Within LDA (VWN), rock-salt SnSe [Fm-3m] (remark: doubtful: it includes the strain energy of another functional's geometry) is found to have an energy relative to the Pnma phase of -9.27 meV/atom.
Within DFT (LDA), PdAuSn8 [No. 21] (biaxially strained by +1.5% in the (001) plane) is found to have a DOS near EF (about ±0.2 eV) of 0.456 states/eV per atom.
Within Stillinger-Weber (force field), Cd2STe [No. 186] (P3m1 ordered phase, 50% dissimilar pairs) is found to have a cell volume per atom of 29.1 Å³/atom.
Ga5P3As2 [No. 160] (uniaxial [0001] strain of +1%, laterally clamped) was studied in DFT-PBEsol, where its elastic strain energy equals 0.920 meV/atom and its uniaxial stress (tension positive) equals 1.589 GPa.
Within MACE-MPA-0 (machine-learned potential), Li2AgSn [F-43m] is found to have a cell volume per atom of 17.8 Å³/atom. In the lab, Li2AgSn (F-43m) shows a volume of 17.58 Å³/atom (diffraction).
Within r²SCAN+rVV10, Pb2AlBiO6 [No. 225] (under 4 GPa) is found to have a cell volume per atom of 12.3 Å³/atom.
Within DFT (LDA), RuNi [No. 123] (using the RuIr cell parameters) is found to have a total magnetic moment per atom of 0.00 μB/atom.
A 2D slab of Sn2Ge2SeTe3 (-0.8% equibiaxial in-plane strain) was studied in DFT (LDA) (remark: doubtful), where its E_vac − E_VBM equals 4.06 eV.
KCl (using the RbCl cell parameters) was studied in r²SCAN+D4, where its ε∞ (isotropic average) equals 2.122, its directionally averaged long-wavelength refractive index equals 1.457 and its ne − no equals 0.000. As measured, unstrained KCl (phase not stated) has an electronic permittivity of 2.2 (at 5 K or lower) and a refractive index of 1.49 (average index).
Within MACE-MPA-0 (machine-learned potential), Sn2Si3C4Ge [R3m] (-0.5% biaxial strain in the (0001) plane) is found to have an elastic strain energy of 0.513 meV/atom and a mean in-plane normal stress in the tension-positive convention of -1.112 GPa.
Ge5C3 [P-43m] was studied in PET-MAD-S 1.6 (machine-learned potential), where its incompressibility equals 129 GPa.
Within DFT-PBEsol, CrNbO4 [No. 44] is found to have a total magnetic moment per atom of 0.50 μB/atom.
Within DFT-PBE, a 2D slab of HfMoSe4 is found to have a formation enthalpy of -0.82 eV per atom.
Sn4S3Se [No. 44] (using the Pb4S3Se cell parameters) was studied in rev-vdW-DF2, where its computed band-gap energy equals 0.63 eV. In the lab, SnS0.75Se0.25 (alloy, orthorhombic, Pnma) shows a smallest direct gap of 1.2 eV (film, UV-Vis transmission).
A 2D slab of MoTe2 (-0.5% equibiaxial in-plane strain) was studied in DFT-PBE, where its frequency of the lowest Γ-point optical mode (negative values denote imaginary frequencies) equals 114.5 cm⁻¹.
Within DFT-PBE, KRbCd2F6 [No. 225] is found to have a me* of 0.44 m0.
NbSiC2 [No. 156] (P3m1 ordered phase, 25% dissimilar pairs) was studied in DFT-PBEsol, where its DOS near EF (about ±0.4 eV) equals 0.288 states/eV per atom.
Within DFT-PBEsol, SnS2 [No. 227] is found to have a computed band-gap energy of 1.06 eV. In the lab, SnS2 (hexagonal, P-3m1) shows a band gap of 2.3 eV.
Within optB88-vdW, W2S3Se [No. 156] is found to have a cell volume per atom of 19.2 Å³/atom.
Li2VGaO4 [No. 10] was studied in SevenNet-0 (machine-learned potential) (remark: without LO-TO splitting), where its highest phonon wavenumber at q = 0 (without LO–TO splitting) equals 531 cm⁻¹.
Within DFT (r2SCAN), FePO4 [Cmcm] (no spin) is found to have a DOS near EF (about ±0.4 eV) of 0.778 states/eV per atom and a ΔE relative to the FM-initialized calculation of 1695 meV per Fe atom.
rutile TiO2 [P42/mnm] (-1.5% biaxial strain in the (001) plane) was studied in GFN1-xTB (tight binding), where its frequency of the lowest Γ-point optical mode (negative values denote imaginary frequencies) equals -181.1 cm⁻¹.
Within PET-OMat-S (machine-learned potential), ScNbSn4 [No. 97] is found to have a G_VRH of 31.68 GPa, a Hill-averaged Young's modulus of 81.10 GPa, a c11 of 101.1 GPa, a c12 of 65.20 GPa, a c13 of 25.39 GPa and a c33 of 120.6 GPa.
Within DFT-PBE, Ba2CaWO6 [No. 87] (biaxially strained by +2.4% in the (110) plane) is found to have a me* of 0.89 m0.
Within DFT-PBEsol, Mg2AsO5 [No. 58] (uniaxial strain ∥ [010]: -3%) is found to have an elastic strain energy of 2.997 meV/atom and a uniaxial stress (tension positive) of -2.134 GPa.
Within hybrid DFT (HSE06), Pb2ZrTiO6 [No. 99] (biaxially strained by -1% in the (001) plane) is found to have a computed band-gap energy of 3.78 eV.
RbSnF3 [Pm-3m] was studied in DFT-PBEsol, where its ne − no equals 0.000.
Within LDA (VWN), MnAg [No. 166] (using the MnCu cell parameters) is found to have a computed band-gap energy of 0.00 eV.
InGa3Se4 [No. 156] (biaxially strained by -1% in the (0001) plane) was studied in HSE06@PBE, where its computed smallest valence-to-conduction band gap at the same k-point equals 1.472 eV.
Ag2PbGeTe4 [No. 40] was studied in DFT (r2SCAN), where its me* equals 0.73 m0.
Within r²SCAN+rVV10, PbSe [Cmcm] (remark: without LO-TO splitting) is found to have a highest phonon wavenumber at q = 0 (without LO–TO splitting) of 143 cm⁻¹.
Ga3AlO6 [Cm] (at 2 GPa) was studied in GFN1-xTB (tight binding), where its cell volume per atom equals 10.9 Å³/atom.